With DFT (r2SCAN), we obtain for Sc2Se3 (space group R-3c) a formation enthalpy of -1.92 eV atom⁻¹.
With DFT (r2SCAN), we obtain for tetragonal copper manganese arsenide a volume per atom of 15.1 Å3/atom.
With DFT (r2SCAN), we obtain for Si3N4 (space group R-3) a calculated density of 3.22 g/cc and a crystal binding energy relative to isolated atoms of 5.98 eV atom⁻¹. Experimentally, Si3N4 (phase not stated) has a density of 3.18 g/cm³ (whiskers). Experimentally, Si3N4 (α, P31c) has a cohesive energy of 3993.2 kJ/mol.
With hybrid DFT (HSE06), we obtain for Li$_{3}$IrH$_{6}$ (space group P$\bar{3}$1m) a computed E$_{g}$ (direct) of 5.09 eV and a computed SOC-corrected band gap of 4.61 eV.
Calculations on the (012) surface of Sr8Ti5Tc3O24 (space group Pmmm) with r²SCAN+U yield a γ$_{surf}$ of 1.39 J m⁻².
Calculations on MoCu$_{6}$ (space group P$\bar{1}$) with DFT (r2SCAN) yield a formation enthalpy of 0.05 eV atom⁻¹.
Calculations on FeSb (space group Pbcm) with DFT (r2SCAN) yield a total magnetic moment per atom of 0.00 Bohr magnetons per atom.
Calculations on Ru$_{2}$CrSi (space group Fm$\bar{3}$m) with DFT (r2SCAN) yield a computed E$_{g}$ (direct) of 0.32 eV and a computed SOC-corrected band gap of 0.31 eV.
Calculations on LaMoN3 (space group R3c) with DFT (r2SCAN) yield a high-frequency dielectric constant ε$_{∞}$ (r2SCAN) of 11.79.
Calculations on RuO2 (space group P42/mnm) with r²SCAN+rVV10 yield a volume per atom of 10.4 Å3/atom. In experiments on it, the volume is 10.45 Å³/atom (diffraction).
Calculations on the (10$\bar{1}$4) CoMoN$_{2}$ surface (space group P6$_{3}$/mmc) (spin-restricted) with DFT (PBEsol) yield a γ$_{surf}$ of 2.15 J m⁻².
With PBEsol+DMFT at 600 K with J = 0.3 eV and a fixed double counting, we obtain for NiPd$_{2}$Cu (space group Fm$\bar{3}$m) (j: 0.3, double counting: fixed, bands: pbesol, kelvin: 600) a minimum of the magnetic-ion character at the VBM and at the CBM (DMFT, 0 if gapless or if the gap is set by a wide band) of 0.00 %.
Calculations on MnCoRhSb (space group F$\bar{4}$3m) with DFT (r2SCAN) yield a calculated density of 9.58 g/cc, an energy above the lowest-energy combination of other phases of 49 meV/atom, a crystal binding energy relative to isolated atoms of 4.31 eV atom⁻¹ and a density of states at the Fermi level of 0.19 per eV per atom.
With r²SCAN+U+rVV10, we obtain for CaCu$_{3}$O$_{4}$ (space group Cmmm) a maximum local magnetic moment of 0.63 μ_B, a saturation magnetization of 0.00 T and a ferromagnetic stabilization energy relative to the lowest competing magnetic order of -150 meV per magnetic atom.
With r²SCAN+rVV10, we obtain for YPtTiTe$_{5}$ (space group P1) a formation enthalpy of -0.88 eV atom⁻¹.
With r²SCAN+U, we obtain for CuCoB₂O₅ (space group P2₁/c) a calculated density of 4.17 g/cc and an energy above the lowest-energy combination of other phases of 67 meV/atom.
Calculations on Mg$_{2}$CoSe$_{3}$ (space group R$\bar{3}$m) with r²SCAN+rVV10 yield a calculated density of 4.94 g/cc, an energy above the lowest-energy combination of other phases of 85 meV/atom and a crystal binding energy relative to isolated atoms of 3.79 eV atom⁻¹.
With r²SCAN+U, we obtain for Ni$_{2}$IrO$_{5}$ (space group P$\bar{1}$) a formation enthalpy of -0.89 eV atom⁻¹.
With DFT (r2SCAN), we obtain for MnCo$_{4}$Si$_{3}$ (space group P4/mmm) a calculated density of 7.26 g/cc, an energy above the lowest-energy combination of other phases of 29 meV/atom, a crystal binding energy relative to isolated atoms of 4.97 eV atom⁻¹ and a density of states at the Fermi level of 0.20 per eV per atom.
Calculations on CuFeIn2O5 (space group P-6m2) with r²SCAN+U+rVV10 yield a G of 46 GPa and a Young's modulus of 126 GPa.
Calculations on the (0001) surface of Hf2SeBr2 (space group P63/mmc) with r²SCAN+D4 yield a γ$_{surf}$ of 0.10 J m⁻².
With hybrid DFT (HSE06), we obtain for Be$_{4}$N$_{2}$Se (space group Fd$\bar{3}$m) a computed E$_{g}$ of 3.91 eV.
Calculations on SbSe$_{2}$ (space group C2/m) (spin-restricted) with r²SCAN+rVV10 yield a computed E$_{g}$ of 0.96 eV.
Calculations on BaLaSn$_{2}$N$_{3}$ (space group C2/m) with DFT (r2SCAN) yield a total magnetic moment per atom of 0.00 Bohr magnetons per atom.